Calculated properties

* monoclinic GeSi6C (Pm), +0.8% uniaxial strain along [010]: PBEsol lattice parameter a 6.049 Å, cell parameter along the b axis 3.653 Å, unit-cell edge length c 6.367 Å, crystal density 2.989 g/cm³, mean NN distance 2.148 Å, shortest C–X distance (X in the first shell) 1.933 Å
* orthorhombic calcium strontium zirconium oxide (CaSrZr2O6) (Pmm2): PBE (remark: doubtful) direction-averaged hole mass m_h (harmonic mean) 1.819 mₑ
* tetragonal In5Sb3As2 (I-4m2): PBEsol C44 28.16 GPa, Poisson's ratio (Voigt–Reuss–Hill average) 0.296, Vickers hardness (empirical model) 3.321 GPa, polycrystalline P-wave velocity 3.697 km s⁻¹, transverse elastic wave velocity in the polycrystal 1.989 km s⁻¹, Debye temperature from elastic constants 207.1 K
* Fe3CoB4 (Pm), +1% uniaxial strain along [001]: PET-OMat-S (machine-learned potential) atomic volume 7.9 Å3/atom
* BiSb3Te6, ultrathin sheet: LDA electron affinity 4.49 eV
* orthorhombic indium aluminum nitride (InAlN2) (Pmn21), at 6 GPa: PBE maximum first-shell In–neighbour separation r_max 2.169 Å, relative volume change -3.617 %
* orthorhombic lead zirconium hafnium oxide (Pb2ZrHfO6) (Pmm2): SevenNet-l3i5 (machine-learned potential) frequency of the lowest Γ-point optical mode (negative values denote imaginary frequencies) -49.10 cm^-1
* orthorhombic hafnium molybdenum oxide (HfMoO5) (Pmn21): HSE06@PBE theoretical bandgap 2.41 eV
* NbSnSe2Te2 (P2/m), -3% biaxial strain in the (001) plane: PBE+D3(BJ) maximum first-shell Te–neighbour separation r_max 2.974 Å, relative change in the (001) interplanar spacing 1.725 %
* Al5InN4As2 (Cm): PBEsol atomic volume 14.6 Å3/atom
* GaCl2 (Pnna), +1.5% biaxial strain in the (001) plane: PBEsol theoretical bandgap 3.50 eV
* trigonal titanium tungsten aluminum carbide (Ti3W3Al2C4) (P-3m1), -0.75% biaxial strain in the (10-10) plane: PET-MAD-S 1.6 (machine-learned potential) strain energy 1.653 meV/atom, mean in-plane normal stress in the tension-positive convention -2.853 GPa
* mohite (Cu2SnS3): PBEsol lattice parameter a 6.596 Å, cell parameter along the b axis 11.42 Å, unit-cell edge length c 6.620 Å, crystal density 4.840 g/cm³, mean NN distance 2.295 Å, lattice parameter β (conventional cell) 109.7 degrees; vs lab value: a = 6.66, b = 11.54, c = 6.66 Å (powder, XRD, on the paper's own axes), density 4.708 g/cm³ (monoclinic, X-ray density)
* rhombohedral sodium indium oxide (NaInO2) (R-3m), +2.4% biaxial strain in the (0001) plane, other dimensions held: revPBE+D3 (remark: doubtful) direction-averaged hole mass m_h (harmonic mean) 1.931 mₑ
* monoclinic Nb4AsP3 (Cm), +2% biaxial strain in the (001) plane: MACE-MPA-0 (machine-learned potential) strain energy 12.38 meV/atom, mean in-plane normal stress in the tension-positive convention 5.913 GPa
* RbCuAlN2 (P-4m2), +1% biaxial strain in the (001) plane: r²SCAN density of electronic states g(E) within roughly 0.2 eV on either side of the Fermi level 0.161 states/eV per atom, DOS spin polarization near E_F 41.12 %, highest spin moment of any atom 0.448 μ_B